crystal, symmetry, case, theory, atomic volume [Å3/atom], lab value
Ru2TaZr, #225, -, HISS, 16.2, -
GeSe2, P41212, -, r2SCAN-L, 27.9, -
AlGa2InSb4, #38, -, r2SCAN, 30.5, -
AlCuRu2, #166, -, PBEsol, 13.2, -
ordered In0.5Al0.5P, #59, -, PBEsol, 18.2, -
Al2MgO4 spinel, #227, -1% uniaxial strain along [110], PBEsol, 9.5, unstrained Al2MgO4 (Fd-3m): volume 9.87 Å³/atom (diffraction)
GeLaZr, #129, -, HSE06, 26.0, -
Al2Nb3TiW2, #107, -, rMS-RPBEl, 16.7, -
Ge2SSeSn2Te2, #6, -, r2SCAN+rVV10, 27.4, -
PRuSe, #14, -, PBEsol, 16.0, -
NbO5P, #129, +0.8% biaxial strain in the (100) plane, HSE06, 12.4, "unstrained NbO5P (P4/n): volume 11.97 Å³/atom (298 K, diffraction)"
SnTe, #62, at 1 GPa, rVV10, 32.8, SnTe (Fm-3m) at ambient pressure: volume 31.45 Å³/atom (diffraction)
Cs2SrCaCl6, Fm-3m, -, PET-MAD-S 1.6 (machine-learned potential), 33.9, -
B7N5P2, I-4m2, at 5 GPa, PET-OMat-S+D3(BJ) (machine-learned potential), 7.1, -
Nb5Pb, #10, -, PET-OMat-S (machine-learned potential), 19.2, -
PdSe2, Pbca, -2% uniaxial strain along [100], optB86b-vdW, 20.0, unstrained PdSe2 (Pbca): volume 21.20 Å³/atom (diffraction)
ordered YTe0.5Se0.5, #160, +1.5% uniaxial strain along [11-20], r2SCAN, 26.8, -
CaCu, Cmcm, -, BEEF-vdW, 24.7, -
WAlC2, P3m1, -, LAK, 12.8, -
Al5CoZr, #123, -, r2SCAN, 15.9, -
AlIn3P3Sb, #25, +3% biaxial strain in the (100) plane, r2SCAN, 27.6, -
Cu6In2N, #225, -, SOGGA, 12.9, -
B2Ir2Y, #70, -, PBEsol, 14.3, volume 14.40 Å³/atom (diffraction)
Bi2NaO6Sc, #146, +3% biaxial strain in the (0001) plane, MACE-MPA-0 (machine-learned potential), 15.0, -
ScTiSi, P4/nmm, -, r2SCAN+SOC, 18.1, -
Cu2ZnSiSe2Te2, Fmm2, +2% uniaxial strain along [001], PET-OMAD-S (machine-learned potential), 23.5, -
AgTe2S, Cm, -, PET-MAD-S 1.6 (machine-learned potential), 26.8, -
O6S2SiSn6, #160, -, rVV10, 21.9, -
HfO8PbZr2, #121, at 2.5 GPa, r2SCAN, 11.5, -
AlRh3, #139, -, LDA, 13.3, -
CaMgBiI, R-3m, -, HSE06+D3, 34.7, -
CNbTi, #166, -, SevenNet-0 (machine-learned potential), 13.9, -